Calculated properties

Compound, Symmetry, System, Method, Remark, Result, expt.
GaMg2CuSe4, "I-4, #82", -, r²SCAN, -, electronic permittivity by r2SCAN 5.98, -
cristobalite-type BAsO4, I-4, -, r²SCAN, -, lattice thermal conductivity in its best direction at 300 K by the Boltzmann equation in r2SCAN 41.74 W/(m K), -
ZnNb2SbTe3, Pm, -, r2SCAN+rVV10, -, shear modulus 35 GPa; Young's modulus 89 GPa, -
MgTiN2, R-3m, -, r2SCAN+rVV10, -, density 4.28 g/cm³; energy above competing phases -126 meV/atom; cohesive energy 5.71 eV/atom, -
BaZnGeSe4, Ama2, -, r²SCAN, -, formation energy -1.12 eV per atom, -
Cu2NdLa3Ba2O10, "Amm2, #38", -, r2SCAN+rVV10, -, shear modulus 61 GPa; Young's modulus 158 GPa, -
La3AlSe6, Cmc21, -, HSE06+D3, -, net magnetic moment 0.00 μB per atom, -
ZrS, "P4/nmm, #129", -, G0W0@r2SCAN, -, narrowing of the bands at the Fermi level by G0W0 from r2SCAN 2 %; occupied bandwidth by G0W0 from r2SCAN 7.96 eV; quasiparticle weight Z at the Fermi level by G0W0 from r2SCAN 0.702, -
anti-Ruddlesden–Popper Ca4As2O, I4/mmm, -, "PBEsol, on the structure from r2SCANh", -, electronic permittivity in PBEsol 8.16, -
Sr2OI2, "Ibam, #72", -, HSE06, -, calculated least direct gap 4.50 eV, -
MoYB3(001), "P21/m, #11", -, r²SCAN, -, surface energy 2.46 J/m², -
ScMg2O3, "Immm, #71", -, isotropic Eliashberg theory in r2SCAN, -, superconducting temperature by isotropic Eliashberg theory 0.5 K, -
MnCa3O4, "C2/m, #12", -, Boltzmann equation in the hybrid HSE06, -, "share of the lattice thermal conductivity that is tunnelling between modes at 300 K by the Boltzmann equation in HSE06 13.00 %; mean width of the phonons, as a share of their frequency, at 300 K by the Boltzmann equation in HSE06 5.50 %", -
V5Sr3O12, "Ia-3d, #230", -, "Meep, on r2SCAN+U with the gap of HSE06", -, wire-grid extinction ratio at 365 nm 6.6 dB; wire-grid transmittance at 365 nm 74 %, -
Ir5Mn(111), "P2/m, #10", -, r2SCAN+rVV10, -, surface energy 2.79 J/m², -
NiMgNd2O6, "P21/c, #14", temperature: 300, Boltzmann equation in the hybrid HSE06, -, "mean lattice thermal conductivity in HSE06 at 300 K 5.52 W/(m K); lattice thermal conductivity in its worst direction at 300 K by the Boltzmann equation in HSE06 5.10 W/(m K); ratio of the best direction's lattice thermal conductivity to the worst's at 300 K by the Boltzmann equation in HSE06 1.20; mean width of the phonons, as a share of their frequency, in HSE06 at 300 K 2.2 %; share of the lattice thermal conductivity that is tunnelling between modes at 300 K by the Boltzmann equation in HSE06 7.37 %", -
CuAl2-type NiTa2, -, -, r²SCAN, -, ratio of the second-greatest to the greatest of the three principal plasma energies 0.86; share of sunlight that a flat surface absorbs 39 %; transmittance of daylight through a film 200 nm thick 0.00 %; plasmonic quality −ε1/ε2 at 555 nm 0.16; reflectance at 555 nm 58 %; contrast of the reflectance between polarisations at 555 nm 5 points, -
Cu2SiTe3, "Cc, #9", -, "HSE06 with spin-orbit coupling where it matters, over all directions", -, mean electron effective mass 0.39 electron masses, -
GaZn2CuTe4, "I-42m, #121", -, HSE06, -, lattice thermal conductivity along a at 300 K by the Boltzmann equation in HSE06 10.40 W/(m K); lattice thermal conductivity along b at 300 K by the Boltzmann equation in HSE06 10.40 W/(m K); lattice thermal conductivity along c at 300 K by the Boltzmann equation in HSE06 10.90 W/(m K); free path beyond which half of the heat is carried at 300 K by the Boltzmann equation in HSE06 177.9 nm; mean lattice thermal conductivity with one isotope of each element at 300 K by the Boltzmann equation in HSE06 10.79 W/(m K); share of the heat-carrying phonons' scattering that is by four-phonon collisions at 300 K by the Boltzmann equation in HSE06 16.0 %, -
AgNa3O2, "Ibam, #72", -, r2SCAN+rVV10, -, formation energy -1.18 eV per atom, -
Ca4MnO5, I4/m, -, r2SCAN+U, -, formation energy -3.01 eV per atom, -
ScCuBa2O4, "P4/mmm, #123", -, r²SCAN, -, density 5.47 g/cm³; energy above competing phases -40 meV/atom; cohesive energy 5.70 eV/atom, -
In2Mg3Se6, "R3, #146", -, "AMSET without the carriers' screening of phonons (r2SCAN's bands fitted to HSE06's, with spin-orbit coupling)", -, share of polar phonons in the pure crystal's scattering of electrons at 900 K 98 %; ratio of the best axis's peak power factor with electrons at 900 K by AMSET to the worst axis's at that doping 1.3; peak power factor with electrons at 900 K by AMSET along the best axis 3.9 μW/(cm K²); conductivity with 10¹⁹ electrons per cm³ at 900 K by AMSET 48 S/cm; mobility with 10¹⁹ electrons per cm³ at 900 K by AMSET 30 cm²/(V s), -
NiLa2Sb(001), "Pnma, #62", -, r²SCAN, -, work function 2.77 eV, -
Ta4NiGa, P4/mcc, -, "the Boltzmann equation for a metal (on r2SCAN's electron-phonon coupling, with PBEsol's spin-orbit correction)", -, "mean free path of electrons at 300 K in r2SCAN, with any correction for spin-orbit coupling 4.1 nm; phonon-limited resistivity at 300 K 74.80 μΩ cm; resistivity at 300 K of a square wire 8 nm wide in r2SCAN, with any correction for spin-orbit coupling 70.1 μΩ cm; Drude lifetime of the electrons at 300 K in r2SCAN, with any correction for spin-orbit coupling 12.9 fs; ratio of the highest to the lowest resistivity by direction in r2SCAN, with any correction for spin-orbit coupling 1.84; phonon-limited resistivity at 300 K along the best direction in r2SCAN, with any correction for spin-orbit coupling 52.04 μΩ cm", -
CrLiPO4, "P21/m, #11", -, r2SCAN+U, -, bulk modulus 81 GPa, -
Bi4O7, "P-1, #2", -, r2SCANh, without LO-TO splitting, highest zone-center phonon frequency 678 cm⁻¹, -
MoLi3O4, "Pmmn, #59", -, Boltzmann equation in r2SCAN, without scattering by electrons or spins, ratio of the best direction's lattice thermal conductivity to the worst's at 300 K by the Boltzmann equation in r2SCAN 3.56; lattice thermal conductivity in its worst direction at 300 K by the Boltzmann equation in r2SCAN 5.69 W/(m K); mean lattice thermal conductivity in r2SCAN at 300 K 11.08 W/(m K), -
Th3P4-type La3S4, -, -, anisotropic Eliashberg theory in PBEsol, -, superconducting temperature by anisotropic Eliashberg theory 13.7 K, "superconducting temperature = 8.25 K (γ, Th3P4 type, stoichiometric composition)"
FeMn2, "I4/mmm, #139", -, r²SCAN, -, net magnetic moment 0.00 μB per atom, -
GaMg2AgSe4, "Pmn21, #31", "temperature: 600, bands: hse06, carriers: electrons, doping: 19", strained cells' stresses (r2SCAN), -, "longitudinal modulus, as AMSET was given it 76 GPa", -
CdTe, F-43m, temperature: 300, "Boltzmann equation in PET-MAD, on a structure that the potential relaxed and DFT didn't", -, "mean lattice thermal conductivity at 300 K by the Boltzmann equation in a learned potential 5.91 W/(m K); lattice thermal conductivity in its best direction at 300 K by the Boltzmann equation in a learned potential 5.91 W/(m K); lattice thermal conductivity in its worst direction at 300 K by the Boltzmann equation in a learned potential 5.91 W/(m K); mean lattice thermal conductivity with one isotope of each element at 300 K by the Boltzmann equation in a learned potential 6.05 W/(m K); mean width of the phonons, as a share of their frequency, at 300 K by the Boltzmann equation in a learned potential 3.14 %; share of the lattice thermal conductivity that is tunnelling between modes at 300 K by the Boltzmann equation in a learned potential 2.22 %", thermal conductivity = 7.5 W/(m K) (300 K)